First-principles data

r2SCAN meta-GGA gives hexagonal CaCo4B (No. 191) an average volume per atom of 12.6 A^3/atom.

DFT (PBEsol) predicts that hexagonal ZrNiAl (No. 189) has a net magnetic moment μ of 0.00 μB/atom.

r2SCAN meta-GGA predicts that monoclinic ReNiIr (No. 11) has a net magnetic moment μ of 0.00 μB/atom.

r2SCAN+rVV10 predicts that CrBrCl (Cm) has a maximum local magnetic moment of 3.42 μ_B, a saturation magnetization of 0.00 T and a FM stabilisation energy against the most favourable competing order of -20.9 meV per magnetic atom.

r2SCAN meta-GGA gives hexagonal LuHfCo6B4 (No. 191) a net magnetic moment μ of 0.00 μB/atom.

r2SCAN meta-GGA gives rhombohedral LuScO3 (No. 161) a density of 7.10 g/cm^3, a signed distance to the hull of all other phases (positive above) of 39 meV/atom and a cohesive energy of 7.20 eV per atom.

r2SCAN meta-GGA gives CoPtO4 (Pmn21) (remark: the magnetic order is undecided) a maximum local magnetic moment of 0.53 μ_B, a saturation magnetization of 0.20 T, an abs(P(E_F)) of 97 % and a FM stabilisation energy against the most favourable competing order of 4 meV per magnetic atom.

DFT (PBE) predicts that monoclinic Cu2SiSe3 (No. 9) has an average volume per atom of 21.3 A^3/atom.

DFT (PBE) gives Li2BaSi2 (I4/mmm) an average volume per atom of 22.2 A^3/atom.

G0W0@r2SCAN predicts that orthorhombic Cs2SeO4 (No. 62) has a G0W0-corrected r2SCAN minimum direct band gap of 7.62 eV and an E_g,dir − E_g (G0W0 on r2SCAN) of 0.00 eV.

r2SCAN+rVV10 predicts that monoclinic W3S14 (No. 8) has a density of 4.22 g/cm^3, a signed distance to the hull of all other phases (positive above) of 45 meV/atom and a cohesive energy of 4.46 eV per atom.

DFT (PBE) predicts that Ba2YBiO6 (R-3) has an average volume per atom of 16.3 A^3/atom. Measurements on Ba2YBiO6 (Fm-3m) find a volume of 15.73 Å³/atom (diffraction).